Within optB86b-vdW, Ge3Sn3Se2Te4 (C2/m, monoclinic) (remark: doubtful: it includes the strain energy of another functional's geometry) is found to have an enthalpy of formation of -0.2 eV per atom.
MoZnInF6 (P312, trigonal) was studied in G0W0+BSE, where its Eb^exc of the direct-exciton ground state equals 3.936 eV.
Within DFT-PBEsol, BaPbNb2N2O4 (I4mm, tetragonal) is found to have a direction-averaged hole mass mh (harmonic mean) of 0.600 m₀ and a frequency of the highest optical mode at Γ in the computed cell of 901.2 cm-1.
Within ωB97X, Rb2NaIrF6 (Fm-3m, cubic) is found to have a theoretical Eg of 10.2 eV.
LiTlInNbTe4 (I222, orthorhombic) was studied in PBE0, where its theoretical Eg equals 2.2 eV.
Within DFT-PBEsol, CsNdS2 (P63/mmc) (-3% biaxial strain in the (0001) plane) is found to have a net spin moment of 0.8 μB/atom.
Within PBE0, scheelite-type yttrium vanadate (+2% uniaxial deformation along [001], cell otherwise fixed) is found to have a theoretical lowest direct bandgap of 5.155 eV. When unstrained YVO4 (zircon, I41/amd) is measured, the band gap is 3.8 eV (single crystal, optical absorption and reflectance).
KCdAs (P4/nmm, tetragonal) was studied in PET-MAD-S 1.6 (machine-learned potential), where its enthalpy of formation equals -0.6 eV per atom.
Within DFT-PBEsol, RhInSn (Ima2, orthorhombic) is found to have an enthalpy of formation of -0.4 eV per atom.
Within non-SCC DFTB (tight binding), silicon dioxide (C2221, orthorhombic) (pressurized to 6 GPa) is found to have an atomic volume of 11 Å3/atom. In experiments on SiO2 (C2221) at ambient pressure, the volume is 15.08 Å³/atom (diffraction).
Within hybrid DFT (HSE06), Zr4TiZn (P4/mmm, tetragonal) is found to have an enthalpy of formation of 0.0 eV per atom.
SrSnSe2 (R-3m) was studied in PET-OMat-S (machine-learned potential), where its enthalpy of formation equals -1.2 eV per atom.
YSc2GaN4 (R3m, rhombohedral) was studied in DFT (r2SCAN), where its enthalpy of formation equals -1.6 eV per atom.
NaLuSb2O6 (R3, rhombohedral) was studied in SevenNet-l3i5 (machine-learned potential), where its compression modulus equals 53 GPa.
Within r2SCAN+rVV10, Ni4TeS3 (Pm, monoclinic) (uniaxially strained by +1.5% along [100]) is found to have a longest Te bond length in the first coordination shell of 2.590 angstrom and a mean ε_trans of -0.440 %.
KTlSr2Br6 (R3, rhombohedral) was studied in PET-MAD-S 1.6 (machine-learned potential), where its enthalpy of formation equals -2.2 eV per atom.